HSE06 gives hexagonal niobium disilicide a volume of 14.4 Å³ per atom. In experiments on it, the volume is 14.60 Å³/atom (diffraction).

HSE06 gives GaAl3PN2As (#6) a volume of 15.3 Å³ per atom.

MACE-MPA-0 (machine-learned potential) gives tetragonal tungsten trioxide (#130) (biaxially strained by -1% in the (001) plane) a volume of 14.1 Å³ per atom. In the lab, unstrained WO3 (P4/ncc) shows a volume of 13.74 Å³/atom (diffraction).

SevenNet-l3i5 (machine-learned potential) predicts that HgTl2PbCl4 (C2/m) (remark: doubtful: it relaxed to a cell whose proportions differ from the given one's by over 8%) has a volume of 34.9 Å³ per atom.

SG4 gives HfZr3C4 (I4/mmm) a volume of 12.6 Å³ per atom.

r2SCAN predicts that Cu2GaFeTe4 (#82) has a volume of 26.8 Å³ per atom.

PBEsol gives ReRh2Al3 (P4/mmm) a volume of 13.4 Å³ per atom.

PET-OMat-S (machine-learned potential) gives AlAsO4 (aluminum arsenate) (#152) (biaxially strained by +0.75% in the (0001) plane) a volume of 14.8 Å³ per atom. Experimentally, unstrained AlAsO4 (P3121) has a volume of 13.68 Å³/atom (diffraction).

r2SCAN+rVV10 gives theta-alumina (under uniaxial strain of -1% in the [010] direction) a volume of 9.3 Å³ per atom. In experiments on unstrained Al2O3 (C2/m), the volume is 9.37 Å³/atom (diffraction).

SCAN0 gives Rb2TiCl4Br2 (#139) a volume of 28.9 Å³ per atom.

rVV10 gives HPbSeCl (C2/m) (-1.5% biaxial strain in the (001) plane) a volume of 25.3 Å³ per atom.

PBEsol predicts that Zr2SiGeO8 (I-4m2) (+2% biaxial strain in the (110) plane) has a volume of 11.5 Å³ per atom.

HSE06 predicts that MgLa2Y (#99) (biaxially strained by -1.6% in the (001) plane) has a volume of 33.2 Å³ per atom.

r2SCAN predicts that ZrGaAl2 (#139) has a volume of 17.4 Å³ per atom.

PBEsol gives NbNiCd (#216) a volume of 17.2 Å³ per atom.

PET-OMat-S (machine-learned potential) gives Ni3Zn3Al (#166) a volume of 13.4 Å³ per atom.

r2SCAN predicts that RuCoNiAl3 (#99) (biaxially strained by +1% in the (001) plane) has a volume of 12.3 Å³ per atom.

PET-OMAD-S (machine-learned potential) predicts that CuAgZnGeS4 (#82) has a volume of 19.5 Å³ per atom.

MACE-MPA-0 (machine-learned potential) gives ordered LaCo2As0.5P1.5 (#38) a volume of 16.3 Å³ per atom.

LDA predicts that CaCd2ZnSe4 (#160) (at 4 gigapascals) has a volume of 25.6 Å³ per atom.

r2SCAN predicts that BaCdSnO4 (#26) has a volume of 15.4 Å³ per atom.

SevenNet-l3i5 (machine-learned potential) gives ordered Sn0.5Ge0.5 (#44) a volume of 29.5 Å³ per atom.

PBEsol predicts that Ge3Si11 (#160) (under uniaxial strain of +1.6% in the [1-100] direction) has a volume of 20.7 Å³ per atom.

r2SCAN predicts that ordered Sr1.5Ca0.5Rh3Mg (#160) has a volume of 19.7 Å³ per atom.

r2SCAN predicts that Al2AsSb (I-42d) (-1.2% biaxial strain in the (001) plane) has a volume of 25.7 Å³ per atom.

r2SCAN predicts that GaAl5NAs5 (#156) has a volume of 20.6 Å³ per atom.

PBEsol gives Cu3Au-type NbIr3 (biaxially strained by +2.25% in the (001) plane) a volume of 15.0 Å³ per atom. Experiment gives unstrained NbIr3 (Pm-3m) a volume of 14.75 Å³/atom (diffraction).

LDA predicts that Nb2PdSi2 (#71) has a volume of 14.8 Å³ per atom.

HSE06 predicts that GeP2 (germanium diphosphide) (#205) has a volume of 17.3 Å³ per atom.

PET-MAD-S 1.6 (machine-learned potential) gives FrKBr2 (#166) a volume of 43.8 Å³ per atom.

r2SCAN predicts that MgS2 (#205) (biaxially strained by -1% in the (001) plane) has a volume of 18.6 Å³ per atom.

PBEsol+D3 gives Hg5MgS4Te2 (#156) a volume of 27.1 Å³ per atom.